Calculated properties

With DFT-r2SCAN, we obtain for GaAlSb2 (P-4m2) a volume per atom of 29 Å³ per atom.
With r2SCAN+D4, we obtain for CuGaSiO4 (Cc) (-0.5% biaxial strain in the (001) plane) a volume per atom of 11 Å³ per atom.
With PBEsol+U, we obtain for CrF3 (R-3c) (spins alternating (10-10) planes) a volume per atom of 11 Å³ per atom.
With DFT-PBE, we obtain for α-Fe (at 2 GPa) a volume per atom of 11 Å³ per atom. As measured, Fe (Im-3m) at ambient pressure has a volume of 11.78 Å³/atom (298 K, diffraction).